DFT results

- AlCo3 (Pm-3m): DFT-LDA volume 10.4 Å³/atom
- 2H-aluminium phosphide, (11-20)-oriented surface, 5.8-Å-thick slab: PBEsol+D3(BJ) theoretical smallest direct gap 1.447 eV; vs measured: bulk AlP (F-43m): smallest direct gap = 3.62 eV
- Mg3STe2 (P-3m1), (11-20)-oriented surface, 6.0-Å-thick slab: DFT (PBEsol) surface formation energy 0.71 J m⁻²
- WMoS3Se (P3m1), neutral Se-on-Mo antisite, 24-atom cell: PBE+D3(BJ) mean radial displacement of the defect's first coordination shell (positive outward) 0.088 angstrom, max. displacement of host atoms 0.203 angstrom
- vanadium disulfide (VS2) (P-3m1), 2D sheet, 1 ML: r2SCAN meta-GGA density of electronic states g(E) within roughly 0.2 eV on either side of the Fermi level 0.745 states/eV per atom
- Sn2GeSi5C4 (Pm): r2SCAN meta-GGA density of electronic states g(E) within roughly 0.4 eV on either side of the Fermi level 0.171 states/eV per atom
- rhombohedral Bi (R-3m), (0001) surface, 3.9 Å film: DFT (PBEsol) E_vac − E_VBM 4.69 eV
- LaMnSi2 (Cmcm), (001)-oriented surface, 6.0-Å-thick slab: DFT (PBEsol) theoretical band gap 0.00 eV
- delafossite LaCuO2 (R-3m), neutral Cu vacancy, 32-atom cell, from the pure elements: SevenNet-0 (machine-learned potential) E_f 1.08 eV
- CsCl-type AuMg, (110)-oriented surface, 4.6-Å-thick slab: DFT (PBEsol) WF 3.98 eV
- monoclinic germanium phosphide, 2D sheet, number of layers: 2: r2SCAN+D3(BJ) electron effective mass m* 0.29 m0
- YIn3N4 (Pm-3m), neutral Y vacancy defect, supercell of 32 atoms: DFT (PBEsol) density of electronic states g(E) within roughly 0.4 eV on either side of the Fermi level 0.566 states/eV per atom
- potassium lutetium sulfide (KLuS2) (R-3m), (11-20)-oriented surface, 6.0-Å-thick slab: DFT (PBEsol) electron affinity χ 2.32 eV
- TaNiSi (F-43m), (110)-oriented surface, 4.0-Å-thick slab: DFT (PBEsol) WF 4.54 eV
- CuInSTe (R3m), Ni at the Cu position, 1 out of 7: SevenNet-0 (machine-learned potential) substitutional energy -0.02 eV
- rock-salt SrS (Fm-3m): DFT (PBE) volume 27.8 Å³/atom; vs measured: volume = 27.27 Å³/atom (diffraction)